Computed values

PBEsol+D3(BJ) predicts that BiSbSeTe2 [C2/m] (C2/m-type order, 67% pairs of dissimilar atoms) has an energy relative to the C2/m order with 56% unlike pairs of 1.144 meV/atom.
PBE gives In3Ga5Sb8 [Pm] a lattice constant a of 7.819 Å, a lattice constant b of 4.509 Å, a lattice constant c of 14.95 Å, a density of 5.334 g/cm³, a mean distance to the nearest neighbour of 2.723 Å and a β of the conventional cell of 100.1 °.
PBE predicts that D023 TiAl3 [I4/mmm] has a density of 3.378 g/cm³, a mean distance to the nearest neighbour of 2.756 Å, a lattice constant a of 3.896 Å, a lattice constant c of 16.68 Å and a mean distance from the Ti site to its 12 nearest neighbours of 2.822 Å. Experimentally, it has a = 5.435, c = 8.577 Å (tetragonal). Experimentally, TiAl3 (tetragonal, I4/mmm) has a density of 3.37 g/cm³.
PBE predicts that Ge2Sb2SeTe4 [Cm] has a calculated smallest direct gap of 0.376 eV. In the lab, Ge2Sb2SeTe4 (alloy, R-3m) shows a band gap of 0.59 eV (film, FTIR reflectance and ellipsometry).
r2SCAN+D3(BJ) gives CsCl-type CsAu [Pm-3m] (+1.2% uniaxial strain along [001]) a hole mass (harmonic mean over directions) of 0.191 m_e, an energy relative to the unstrained cell of 0.266 meV/atom and a uniaxial stress, positive in tension of 0.189 GPa.
PBE gives BaSc2NbO6 [R32] a volume of 13.7 Å³/atom.
r2SCAN predicts that WMoO6 [Imma] (+0.5% uniaxial strain along [010]) has an energy relative to the unstrained cell of 0.464 meV/atom and a uniaxial stress, positive in tension of 2.334 GPa.
PET-OMat-S+D3(BJ) (machine-learned potential) predicts that 4H-zinc monosulfide [P63mc] (biaxial ε∥ = +0.8%, (10-10) plane) has a volume of 19.7 Å³/atom. Experiment gives unstrained ZnS (4-layer polytype, P63mc) a volume of 19.81 Å³/atom (diffraction).